formula; symmetry; system; method; remark; highest zone-center phonon frequency [cm⁻¹]; expt.
Zn2SnSiO6; R3; -; MACE-MPA-0 (machine-learned potential); without LO-TO splitting; 735; -
CaF2-type CoSi2; -; -1.6% biaxial strain in the (001) plane; PET-MAD-S 1.6 (machine-learned potential); without LO-TO splitting; 337; -
CdPbI4; P3m1, no. 156; +3.6% biaxial strain in the (0001) plane; r2SCAN+rVV10; without LO-TO splitting; 129; -
B3AlIn2N6; P31m, no. 157; -; r2SCAN meta-GGA; without LO-TO splitting; 1105; -
InTlMg2; F-43m, no. 216; -; DFT (PBE); without LO-TO splitting; 160; -
cotunnite-type CaF2; -; -; DFT (PBE); without LO-TO splitting; 404; CaF2 (fluorite, Fm-3m): highest zone-centre phonon = 320 cm⁻¹ (Raman spectroscopy)
ordered Ga0.5Al0.5P; P-4m2, no. 115; -; DFT (PBE); without LO-TO splitting; 442; -
CdSiPSb; R3m, no. 160; -; PET-OMAD-S (machine-learned potential); without LO-TO splitting; 328; -
C; R-3m, no. 166; +1% biaxial strain in the (0001) plane; DFT-LDA; without LO-TO splitting; 1551; unstrained C (diamond, Fd-3m): highest zone-centre phonon = 1332 cm⁻¹ (single crystal, Raman)
WMoO6; P4mm; -; PW91; without LO-TO splitting; 992; -
B2 HgLa; -; -; CHGNet 0.3.0 (machine-learned potential); without LO-TO splitting; 65; -
θ-Ga2Cu; -; -; PET-OMat-S (machine-learned potential); without LO-TO splitting; 223; -